Calculated properties

Calculations on SrCa5Se6 (space group C2/m) with DFT-HSE06 yield a lattice constant a of 7.349 Å, a b-axis lattice constant of 12.73 Å, a c lattice constant of 7.347 Å, a ρ_calc of 3.905 g cm⁻³, a mean nearest-neighbour (NN) spacing of 2.960 Å and a lattice angle β of the conventional cell of 109.5 °.
With DFT-r2SCAN, we obtain for the CaMg2Rh(010) surface (space group No. 62) (film thickness 11.7 Å) (remark: doubtful) a density of electronic states g(E) within roughly 0.2 eV on either side of the Fermi level of 0.452 states/eV per atom.
With DFT-r2SCAN, we obtain for SiGe3O8 (space group No. 9) a ρ_calc of 4.054 g cm⁻³, a mean nearest-neighbour (NN) spacing of 1.683 Å, a lattice constant a of 7.355 Å, a b-axis lattice constant of 13.01 Å, a c lattice constant of 7.302 Å and a lattice angle β of the conventional cell of 118.7 °.
Calculations on the Sr2LaF8(001) surface (space group No. 71) (film thickness 6.1 Å) with DFT-r2SCAN yield an E_surf of 0.7 J/m².
With TM, we obtain for W replacing Sc in SrScPt2In (space group No. 119) (sublattice concentration 1/5) (remark: doubtful: it includes the strain energy of another functional's geometry) a ΔE_sub of 3.1 eV.
With DFT-r2SCAN, we obtain for BaCrO4 (space group No. 141) a volume per atom of 18 Å3/atom. Experiment gives BaCrO4 (Pnma) a volume of 15.38 Å³/atom (diffraction).
Calculations on Li replacing Zn in Cd3ZnSe4 (space group No. 215) (sublattice concentration 1/4) with DFT (LDA) yield a ΔE_sub of -0.2 eV.
With DFT-r2SCAN, we obtain for a (100)-oriented slab of AgCu7 (~7 Å thick, outermost Ag replaced by Ti) a density of electronic states g(E) within roughly 0.2 eV on either side of the Fermi level of 0.508 states/eV per atom.
Calculations on the Hg3STe2(100) surface (space group No. 44) (film thickness 8.9 Å) with DFT-r2SCAN yield an E_surf of 0.1 J/m².
Calculations on TiRuSi (space group No. 189) with DFT-HSE06 yield a calculated bandgap of 0.0 eV.
With HSEsol, we obtain for a neutral Cu vacancy in CuGe (space group P63/mmc) (32-atom cell) a density of electronic states g(E) within roughly 0.4 eV on either side of the Fermi level of 0.274 states/eV per atom.
With DFT-PBEsol, we obtain for a (110)-oriented slab of Ti3Co2Cu (around 8 Å in thickness) a lattice constant a of 4.175 Å, a b-axis lattice constant of 8.989 Å, a mean nearest-neighbour (NN) spacing of 2.445 Å and a thickness between the outermost atoms of 6.375 Å.